| Formula | Symmetry | System | Theory | Remark | Result | experimental value |
|---|---|---|---|---|---|---|
| NbMoSe2Te2 | P-6m2, No. 187 | - | PBE+D3(BJ) | - | atomic volume 22 A^3/atom | - |
| WMo2N3 | C2/m | - | DFT-r2SCAN | - | density of states within about 0.4 eV of the Fermi energy 0.445 states/eV per atom | - |
| MgO (magnesium oxide) | Fm-3m, No. 225 | +2.4% (111) biaxial strain | DFT-PBE | - | atomic volume 10 A^3/atom | unstrained MgO (Fm-3m): volume 9.34 Å³/atom (diffraction) |
| Sn3Si7 | R3m | -2.4% biaxial strain in the (0001) plane, other dimensions held | DFT-PBEsol | - | softest optical mode frequency at q = 0 (negative if unstable) 41.44 1/cm | - |
| FeTi2Te3Se | Cm | - | vdW-DF-C09 | - | atomic volume 22 A^3/atom | - |
| Cu2O (cuprous oxide) | Pn-3m, No. 224 | +2.4% (110) biaxial strain | DFT-PBE | - | calculated density 5.912 g/cm³; average nearest-neighbor distance 1.870 angstrom; shortest Cu nearest-neighbour distance 1.868 angstrom; distance from copper to the furthest atom in its first coordination sphere 1.875 angstrom; out-of-plane strain ε_⊥ for the (110) orientation -4.165 % | unstrained Cu2O (cuprite, Pn-3m): density 5.9 g/cm³ |
| HfSiC2 | P3m1, No. 156 | under +2.25% shear between [1-100] and [0001] | HSE06@PBE | - | calculated band gap E_g 1.9 eV | - |
| Sr2AlTaO6 (strontium aluminum tantalate) | C2/m, No. 12 | - | DFT-PBEsol | - | shortest Ta nearest-neighbour distance 1.980 angstrom; distance from tantalum to the furthest atom in its first coordination sphere 1.980 angstrom | - |
| Si2Ge | P63/mmc, No. 194 | - | DFT-PBEsol | - | calculated density 4.495 g/cm³; average nearest-neighbor distance 2.622 angstrom; unit-cell edge length a 4.577 angstrom; length of lattice vector c 5.245 angstrom; mean first-shell distance ⟨R⟩ for the Si site 2.861 angstrom | - |
| ordered Si0.5Ge0.5 | Pmma, No. 51 | - | DFT-PBE | - | unit-cell edge length a 3.960 angstrom; cell parameter along the b axis 3.967 angstrom; length of lattice vector c 5.597 angstrom; calculated density 3.804 g/cm³; average nearest-neighbor distance 2.406 angstrom; shortest Ge nearest-neighbour distance 2.426 angstrom | - |
| AuInSeTe | P3m1 | - | SevenNet-l3i5 (machine-learned potential) | - | atomic volume 32 A^3/atom | - |
| La2Co2O3Se2 | I4/mmm, No. 139 | moments aligned ferromagnetically | DFT-PBEsol | - | ΔH_f -1.9 eV atom⁻¹ | - |
| LiAgH2 | I41/amd | - | PET-MAD-S 1.6 (machine-learned potential) | doubtful: it relaxed to a cell whose proportions differ from the given one's by over 8% | elastic modulus C44 21.70 GPa; Hill-averaged Poisson ratio 0.285; v_L (polycrystal) 3.955 km/s; transverse sound velocity v_t of the polycrystalline aggregate 2.169 km/s; θ_D from elastic constants 340.0 K | - |
| Al2AsSb | P3m1 | +2% uniaxial strain along [1-100] | DFT (LDA) | - | atomic volume 26 A^3/atom | - |
| β-sodium disulfide | - | - | PBE+D3 | - | atomic volume 22 A^3/atom | NaS (R-3m): volume 26.23 Å³/atom (diffraction) |
| LaCeCu2Sn2 | P-6m2, No. 187 | - | RPBE | - | maximum spin magnetic moment on a single atom 0.703 Bohr magnetons | - |